Simulation summary

CsCuSe in P21/m; r2SCAN; volume: 37 Å³/atom
AlBN2 in Cm, No. 8, biaxially strained by +1% in the (010) plane; rev-vdW-DF2; volume: 9 Å³/atom
Sc2ZrIn in Pmm2, No. 25; PET-OMat-S (machine-learned potential); volume: 23 Å³/atom
ZrTiNi2Ge4 in P4mm, at 10 GPa; LDA; volume: 14 Å³/atom
ordered Sn0.5Ge0.4Si0.1 in Imm2, No. 44, under an applied pressure of 4 GPa; PBEsol; volume: 26 Å³/atom
NaAgIn2S4 in I-4, No. 82; vdW-DF3-opt2; volume: 26 Å³/atom
Ba2ZnO3 in Immm, No. 71; r2SCAN; volume: 17 Å³/atom; vs experiment: Ba2ZnO3 (C2/c): volume 17.36 Å³/atom (diffraction)
V2FePd5 in I4/mmm, No. 139; PBEsol; volume: 14 Å³/atom
ordered Ga0.25Al0.75As in Pm, No. 6; LDA; volume: 22 Å³/atom
MgHg2Te3 in Imm2, No. 44; OFR2; volume: 34 Å³/atom
LiLuSeTe in P3m1, No. 156; PET-MAD-S 1.6 (machine-learned potential); volume: 27 Å³/atom
BaAlSnH in P3m1; PET-OMat-S+D3(BJ) (machine-learned potential); volume: 24 Å³/atom
Ga2Al2BN5 in R3m; r2SCAN; volume: 10 Å³/atom
MgSc2Pd3 in P4/mmm, No. 123, +3.6% uniaxial deformation along [110]; mBEEF; volume: 17 Å³/atom
Pb5Se4Te in R-3m; PBEsol; volume: 29 Å³/atom
Cd4ZnSe2Te3 in Imm2, No. 44; r2SCAN0; volume: 31 Å³/atom